Computed values

AuCaPd (Imma)
functional: PET-OMat-S (machine-learned potential)
atomic volume: 20.4 A^3/atom

Na2PdH6 (Fm-3m), +1% uniaxial strain along [001]
functional: PET-MAD-S 1.6 (machine-learned potential)
atomic volume: 10.8 A^3/atom

CuPd3 (I4/mmm)
functional: HSE
atomic volume: 14.3 A^3/atom

YPdZnGe2 (I-4m2)
functional: r2SCAN+SOC
atomic volume: 18.0 A^3/atom

BiSbAlS4I (Cm)
functional: rVV10
atomic volume: 26.0 A^3/atom

MnReGa2Si2 (Imma)
functional: SOGGA11
atomic volume: 13.8 A^3/atom

CsI6Pb2Rb (Pmn21)
functional: rMS-RPBEl
atomic volume: 52.1 A^3/atom

Mg2FeH6 (Fm-3m), at 10 GPa
functional: GGA-PBEsol
atomic volume: 6.4 A^3/atom
experimental value: Mg2FeH6 (Fm-3m) at ambient pressure: volume = 7.38 Å³/atom (diffraction)

L12 InNi3
functional: r²SCAN
atomic volume: 12.6 A^3/atom

CsCuF6Fr2 (Fm-3m)
functional: r²SCAN
atomic volume: 20.9 A^3/atom

As2In5NP2 (R3m), at 2 gigapascals
functional: PET-MAD-S 1.6+D3(BJ) (machine-learned potential)
atomic volume: 23.5 A^3/atom

OSZn2 (I-42d)
functional: HSE
atomic volume: 15.4 A^3/atom

Mg3S2Se3TeZn3 (Cm)
functional: PET-MAD-S 1.6 (machine-learned potential)
atomic volume: 24.3 A^3/atom

CsKH2I4 (I422), at 1.5 GPa
functional: HSE
atomic volume: 35.5 A^3/atom

BaHgIn3 (I-4m2)
functional: GGA-PBEsol
atomic volume: 28.6 A^3/atom

Sn2S3 (C2/m)
functional: optPBE-vdW
atomic volume: 24.4 A^3/atom
experimental value: Sn2S3 (Pnma): volume = 23.28 Å³/atom (diffraction)

MoNb3W4 (Cm), (001) in-plane biaxial strain of +0.75%
functional: PET-MAD-S 1.6 (machine-learned potential)
atomic volume: 16.8 A^3/atom

CaSrTe2 (R3m)
functional: optB88-vdW
atomic volume: 35.3 A^3/atom

Hf2N4RuZr (P4mm)
functional: PET-OMat-S (machine-learned potential)
atomic volume: 11.5 A^3/atom

potassium diiodoaurate (P63/mmc)
functional: HISS+SOC
atomic volume: 56.0 A^3/atom

alpha-Bi2O5Se (Aem2), +0.8% uniaxial deformation along [001]
functional: rVV10
atomic volume: 16.5 A^3/atom
experimental value: unstrained Bi2O5Se (Aem2): volume = 15.91 Å³/atom (293 K, diffraction)

Ba2TiSnO6 (Fm-3m)
functional: GGA-PBEsol
atomic volume: 13.2 A^3/atom

GeSi3 (P3m1)
functional: GFN1-xTB (tight binding)
atomic volume: 22.6 A^3/atom

Hf2SnNbO8 (Cmm2)
functional: r²SCAN
atomic volume: 12.4 A^3/atom